Calculated properties

Task: estimate the r2SCAN-L result for Bi3S3O2 [I4/mmm].
Answer: calculated minimum direct band gap 0.466 eV

Task: estimate the HSE06 result for triclinic ordered MgAs₀.₅P₃.₅ [P1] (-2% uniaxial strain parallel to [001]).
Answer: calculated minimum direct band gap 1.176 eV, elastic strain energy 3.069 meV atom⁻¹ and uniaxial stress σ (positive in tension) -2.431 GPa

Task: estimate the ωB97X result for rhombohedral Ca₂NiPdO₆ [R3].
Answer: calculated minimum direct band gap 7.811 eV

Q: What does r2SCAN give for triclinic RbSeO₄F [P1̄] (keeping the RbSO₄F lattice)?
A: The calculated minimum direct band gap is 3.555 eV.

Q: What does vdW-DF2 give for tetragonal SrPdS [I4₁md] (remark: doubtful: the gap is so narrow that the bands may be crossed or inverted)?
A: The calculated minimum direct band gap is 0.389 eV.

Task: estimate the HSE12 result for anti-Ruddlesden–Popper Ca₄Bi₂O (+1.5% uniaxial strain parallel to [100]).
Answer: calculated minimum direct band gap 1.975 eV

Task: estimate the DD-r2SCANH result for orthorhombic KAlO₂ (potassium aluminate) [Pbca] ((001)-plane biaxial strain: +0.8%).
Answer: calculated minimum direct band gap 8.136 eV

Task: estimate the PBEsol0 result for trigonal HfZrSnSe₆ [P312].
Answer: calculated minimum direct band gap 1.489 eV

Q: What does HSE06 give for TiSi2O6 [C2] (+3.6% uniaxial strain along [010])?
A: The calculated minimum direct band gap is 6.113 eV.

Q: What does mTASK give for monoclinic K₂LaSbTe₃S [Pm]?
A: The calculated minimum direct band gap is 2.587 eV.

Task: estimate the HSE06 result for Ba2GeSe2S2 [P21/m] (on the lattice of Ba2SiSe2S2).
Answer: calculated minimum direct band gap 2.816 eV

Task: estimate the r2SCAN+D4 result for gamma-glycine (C2H5NO2) [P31] (at 4 GPa).
Answer: calculated minimum direct band gap 5.541 eV
In experiments on C2H5NO2 (P31) at ambient pressure, the optical gap is 4.86 eV (UV-vis transmission).

Task: estimate the PBEsol+D3 result for KAgF2 [Pmma].
Answer: calculated minimum direct band gap 1.006 eV

Task: estimate the DD-PBE0 result for monoclinic SnTeS₄ [P2/m] (+1.5% [100]/[010] shear strain).
Answer: calculated minimum direct band gap 1.611 eV

Task: estimate the HSE06 result for tetragonal ordered Cd₀.₂₅Zn₀.₇₅Se [I4̄2m].
Answer: calculated minimum direct band gap 2.065 eV
As measured, Cd0.25Zn0.75Se (alloy, F-43m) has a band gap of 2.46 eV (film, 15 K, photoluminescence).

Task: estimate the PBEsol result for rhombohedral Be₂Mg₅S₄Se₃ [R3m].
Answer: calculated minimum direct band gap 2.538 eV

Q: What does GW (G₀W₀@HSE06) give for orthorhombic BiNS₂F₆ [Cmmm] (+2.25% [100]/[010] shear strain)?
A: The calculated minimum direct band gap is 5.641 eV.

Task: estimate the PBEsol result for orthorhombic CaGaF₅ [Immm].
Answer: calculated minimum direct band gap 5.649 eV

Task: estimate the DSH result for orthorhombic Ga₅ScN₆ [Pmm2].
Answer: calculated minimum direct band gap 3.521 eV

Q: What does HSE06 give for cubic CsSbN₂ [Fd3̄m]?
A: The calculated minimum direct band gap is 1.387 eV and the median optical transition energy E_med is 7.870 eV.

Q: What does evGW0@r2SCAN give for monoclinic TlZnI₃ [C2/m]?
A: The calculated minimum direct band gap is 4.835 eV and the median optical transition energy E_med is 7.582 eV.

Q: What does HSE06 give for monoclinic Cs₃Tl₂GaO₆ [C2/m] ((010)-plane biaxial strain: +1.5%)?
A: The calculated minimum direct band gap is 2.476 eV, the elastic strain energy is 2.427 meV atom⁻¹ and the mean in-plane normal stress in the tension-positive convention is 1.671 GPa.

Q: What does TASK give for orthorhombic In₆AlGaAs₈ [Amm2]?
A: The calculated minimum direct band gap is 1.006 eV.

Task: estimate the r2SCAN result for hexagonal LiSr₂AgP₂ [P6̄m2] (keeping the LiBa₂AgP₂ lattice).
Answer: calculated minimum direct band gap 0.502 eV